Q: What does MACE-MPA-0 (machine-learned potential) give for PdTe2 in P-3m1?
A: The volume is 25 Å³ per atom.
As measured, it has a volume of 23.90 Å³/atom (113 K, diffraction).

Task: estimate the DFT-PBEsol result for Sr2TiRuO6 in I4/m.
Answer: volume 12 Å³ per atom

Task: estimate the DFT-PBEsol result for ScY in R-3m.
Answer: volume 27 Å³ per atom

Q: What does DFT (r2SCAN) give for SnGeSi2O8 in C2 (-1.5% biaxial strain in the (001) plane)?
A: The volume is 15 Å³ per atom.

Q: What does DFT-PBE give for Bi-IV in Cmce?
A: The volume is 33 Å³ per atom.
Measurements on Bi (R-3m) find a volume of 35.38 Å³/atom (diffraction).

Q: What does SevenNet-l3i5 (machine-learned potential) give for Sr2Pt5Cd5 in P-6m2?
A: The volume is 22 Å³ per atom.

Q: What does DFT-PBEsol give for PtNiAl2 in Pmn21 (-2% (100) biaxial strain)?
A: The volume is 13 Å³ per atom.

Task: estimate the DFT-PBEsol result for Mg6ZnO7 in C2/m (+1% (100) biaxial strain).
Answer: volume 10 Å³ per atom

Task: estimate the MACE-MPA-0 (machine-learned potential) result for ordered PtIn1.25Ga0.75 in P-43m.
Answer: volume 21 Å³ per atom

Task: estimate the PET-OMat-S (machine-learned potential) result for ordered MgSe0.25Te0.75 in P3m1.
Answer: volume 33 Å³ per atom

Task: estimate the PET-OMAD-S (machine-learned potential) result for zinc-blende GaP.
Answer: volume 20 Å³ per atom
In the lab, it shows a volume of 20.24 Å³/atom (diffraction).

Q: What does DFT-PBE give for ordered ZnSe0.5Te0.5 in P3m1?
A: The volume is 27 Å³ per atom.